Calculated properties

Mg3Ni2PdGa3 in P-6, ε_[11-20] = +1%, uniaxial
functional: r²SCAN
electronic DOS in a window of about ±0.2 eV centered on the Fermi energy: 0.433 states/eV per atom
longitudinal stress in uniaxial tension (+) or compression (−): 1.252 GPa

ScBN2 in R3m
functional: QSGW
calculated E_gap: 4.2 eV

TaW2 in P6_3/mmc
functional: HSE06
E_form: 0.1 eV per atom

Mg3AuIn2 in P4/mmm
functional: GGA-PBEsol
E_form: -0.3 eV per atom

CoCuAl in F-43m
functional: PET-OMat-S (machine-learned potential)
remark: without LO-TO splitting
highest Γ-point phonon frequency: 299 1/cm

KTlO in C2/m, ε_[100] = +1.6%, uniaxial
functional: GGA-PBEsol
hole effective mass (harmonic mean over directions): 1.485 m_e

Mg2SbAs3 in Cmc21, at 2 GPa
functional: GGA-PBEsol
calculated minimum vertical band gap: 0.712 eV

CaGaAsO in P6_3mc, shear strain of +2.25% between the [0001] and [1-100] directions
functional: r2SCAN+D4
remark: doubtful
effective mass of electrons: 0.29 m_e

AgCoS2 in P6_3/mmc
functional: PBEsol+DMFT
largest persistent d-electron local moment in the paramagnet: 0.046 Bohr magnetons
largest instantaneous d-electron local moment: 1.256 Bohr magnetons

VCu8 in I4/mmm, cell parameters taken from VRh8
functional: HISS
calculated E_gap: 0.0 eV

TaNiPt in C2/m, +2% isotropic strain within the (001) plane
functional: r²SCAN
V/N: 15 A^3/atom

Si-III
functional: TM
V/N: 18 A^3/atom
expt.: volume = 18.26 Å³/atom (diffraction)

TiIrRhAl in I-4m2
functional: r²SCAN
electronic DOS in a window of about ±0.2 eV centered on the Fermi energy: 0.253 states/eV per atom
Fermi-surface average of vF: 6.502 10⁵ m/s

K5CuSb2 in R-3m
functional: r²SCAN
V/N: 36 A^3/atom

Ti2AlN in P63/mmc
functional: AM05
electronic DOS in a window of about ±0.2 eV centered on the Fermi energy: 0.463 states/eV per atom

Cu7Fe in Fm-3m
functional: MS-PBEl
remark: not the ground state
electronic DOS in a window of about ±0.2 eV centered on the Fermi energy: 0.779 states/eV per atom
spin polarization near the Fermi level: -65.93 %
maximum atom-resolved spin moment: 2.537 Bohr magnetons

BaSrCrSnO6 in F-43m, -3% biaxial strain in the (001) plane
functional: r²SCAN
magnetic moment per atom: 0.2 μB per atom

LaMg5 in F-43m
functional: r²SCAN
E_form: 0.0 eV per atom

UIr6Ge6 in P6/mmm
functional: GGA-PBEsol
remark: not the ground state
spin polarization near the Fermi level: 46.70 %

Al4NAs3 in Pmm2
functional: PET-OMAD-S (machine-learned potential)
E_form: -0.5 eV per atom

BaBe2MgB2O6F2 in P-3
functional: HSE06+BSE
lowest direct exciton binding energy: 1.812 eV
energy of the first bright exciton: 6.889 eV
refractive index at λ = 589 nm from the Bethe–Salpeter equation: 1.692

Zr4Ti4Ag3Au in I4mm
functional: rVV10
E_form: -0.1 eV per atom

Co4Al3Si in P4/mmm, P = 10 GPa
functional: GGA-PBEsol
a: 2.755 angstrom
cell parameter along the c axis: 11.12 angstrom
mass per unit volume: 6.781 g/cm³
⟨dNN⟩: 2.371 angstrom

ordered PbS0.625Se0.375 in C2/m, 46% unlike-species pairs, C2/m ordering
functional: HSE06
calculated minimum vertical band gap: 0.861 eV